Simulation summary

r2SCAN with independent particles and HSE06's gap predicts that SrCa(O2)2 [C2] (gap: HSE06, wavelength: 589, thickness: 500) has a polarization-dependent absorption edge shift of 0.21 eV, an absorption coefficient at 589 nm of 0.00 per μm, a theoretical maximum solar cell efficiency for a film 500 nm thick of 0.0 %, a high-frequency dielectric constant ε$_∞$ in the independent-particle approximation of 2.97 and an Abbe number V$_d$ of 50.0.
r2SCAN with independent particles and HSE06's gap predicts that monoclinic Na$_2$Se$_3$Zn$_2$ [#15] has a polarization-dependent absorption edge shift of 0.27 eV and a high-frequency dielectric constant ε$_∞$ in the independent-particle approximation of 5.12.
r2SCAN with independent particles and G0W0's gap predicts that orthorhombic Ga$_2$InN$_3$ [#36] has a polarization-dependent absorption edge shift of 0.03 eV, a high-frequency dielectric constant ε$_∞$ in the independent-particle approximation of 5.41, a theoretical maximum solar cell efficiency for a film 500 nm thick of 15.6 % and an absorption coefficient at 589 nm of 0.00 per μm. Measurements on Ga2InN3 (alloy, P63mc) find an electronic permittivity of 5.48 (film, NIR-UV spectroscopic ellipsometry).
r2SCAN with independent particles and HSE06's gap predicts that rhombohedral Nb$_3$O$_6$Zr [#148] (gap: HSE06, wavelength: 589, thickness: 500) has a polarization-dependent absorption edge shift of 0.04 eV, an absorption coefficient at 589 nm of 0.00 per μm, a theoretical maximum solar cell efficiency for a film 500 nm thick of 16.1 % and a high-frequency dielectric constant ε$_∞$ in the independent-particle approximation of 7.15.
r2SCAN+U with independent particles and r2SCAN+U's gap gives NdCu3Fe4O12 [Im-3] a polarization-dependent absorption edge shift of 0.00 eV, a high-frequency dielectric constant ε$_∞$ in the independent-particle approximation of 10.77, an absorption coefficient at 589 nm of 24.96 per μm and a theoretical maximum solar cell efficiency for a film 50 nm thick of 25.1 %.
r2SCAN with independent particles and HSE06's gap gives ilmenite-type O$_3$TiZn (gap: HSE06, wavelength: 589, thickness: 500) a polarization-dependent absorption edge shift of 0.10 eV, an absorption coefficient at 589 nm of 0.00 per μm, a theoretical maximum solar cell efficiency for a film 500 nm thick of 0.0 %, a high-frequency dielectric constant ε$_∞$ in the independent-particle approximation of 4.81 and an Abbe number V$_d$ of 26.5.
r2SCAN+rVV10 with independent particles and HSE06's gap gives monoclinic NaS$_2$Sb [#15] (gap: HSE06, wavelength: 589, thickness: 500) a polarization-dependent absorption edge shift of 0.70 eV, an absorption coefficient at 589 nm of 4.34 per μm, a theoretical maximum solar cell efficiency for a film 500 nm thick of 23.2 % and a high-frequency dielectric constant ε$_∞$ in the independent-particle approximation of 7.78.
r2SCAN with independent particles and HSE06's gap predicts that BaZn2O3 [Immm] (gap: HSE06, wavelength: 589, thickness: 500) has a polarization-dependent absorption edge shift of 0.37 eV, an absorption coefficient at 589 nm of 0.00 per μm, a theoretical maximum solar cell efficiency for a film 500 nm thick of 0.3 %, a high-frequency dielectric constant ε$_∞$ in the independent-particle approximation of 4.00 and an Abbe number V$_d$ of 29.5.
r2SCAN+rVV10 with independent particles and HSE06's gap predicts that rhombohedral AlSbTeZn [#160] has a polarization-dependent absorption edge shift of 0.39 eV, a high-frequency dielectric constant ε$_∞$ in the independent-particle approximation of 8.58, a theoretical maximum solar cell efficiency for a film 500 nm thick of 14.7 % and an absorption coefficient at 589 nm of 0.22 per μm.
r2SCAN with independent particles and HSE06's gap gives monoclinic CuNpTe$_2$ [#14] a polarization-dependent absorption edge shift of 0.32 eV, a high-frequency dielectric constant ε$_∞$ in the independent-particle approximation of 12.76, a theoretical maximum solar cell efficiency for a film 30 nm thick of 14.8 % and an absorption coefficient at 589 nm of 20.72 per μm.
r2SCAN with independent particles and HSE06's gap predicts that trigonal InS$_3$Si [#162] (gap: HSE06, wavelength: 589, thickness: 500) has a polarization-dependent absorption edge shift of 0.00 eV, an absorption coefficient at 589 nm of 0.00 per μm, a theoretical maximum solar cell efficiency for a film 500 nm thick of 3.8 %, a high-frequency dielectric constant ε$_∞$ in the independent-particle approximation of 5.46 and an Abbe number V$_d$ of 11.4.
r2SCAN with independent particles and HSE06's gap predicts that Ba3Sc2F12 [P4/mbm] (gap: HSE06, wavelength: 589, thickness: 500) has a polarization-dependent absorption edge shift of 0.04 eV, an absorption coefficient at 589 nm of 0.00 per μm, a theoretical maximum solar cell efficiency for a film 500 nm thick of 0.0 %, a high-frequency dielectric constant ε$_∞$ in the independent-particle approximation of 2.39 and an Abbe number V$_d$ of 90.9.
r2SCAN with independent particles and HSE06's gap predicts that monoclinic Cu$_2$SSiTe$_3$Zn [#8] has a polarization-dependent absorption edge shift of 0.27 eV, a high-frequency dielectric constant ε$_∞$ in the independent-particle approximation of 9.06, a theoretical maximum solar cell efficiency for a film 30 nm thick of 8.1 % and an absorption coefficient at 589 nm of 7.56 per μm.
r2SCAN+rVV10 with independent particles and G0W0's gap predicts that trigonal MgTe$_5$Zn$_4$ [#156] has a polarization-dependent absorption edge shift of 0.13 eV, a high-frequency dielectric constant ε$_∞$ in the independent-particle approximation of 6.53, a theoretical maximum solar cell efficiency for a film 30 nm thick of 1.6 % and an absorption coefficient at 589 nm of 0.00 per μm.
r2SCAN+U with independent particles and r2SCAN+U's gap predicts that inverse spinel Fe$_2$NiO$_4$ [#74] has a polarization-dependent absorption edge shift of 0.07 eV, a high-frequency dielectric constant ε$_∞$ in the independent-particle approximation of 5.61, an absorption coefficient at 589 nm of 0.00 per μm and a theoretical maximum solar cell efficiency for a film 50 nm thick of 5.1 %. In the lab, Fe2NiO4 (spinel, Fd-3m) shows an electronic permittivity of 7 (at 5000 nm, real part at about 5 um, above lattice modes, infrared optical constants).
r2SCAN+U with independent particles and r2SCAN+U's gap gives tetragonal O$_4$TaV [#109] a polarization-dependent absorption edge shift of 0.17 eV, a high-frequency dielectric constant ε$_∞$ in the independent-particle approximation of 6.04, an absorption coefficient at 589 nm of 1.27 per μm and a theoretical maximum solar cell efficiency for a film 30 nm thick of 7.0 %.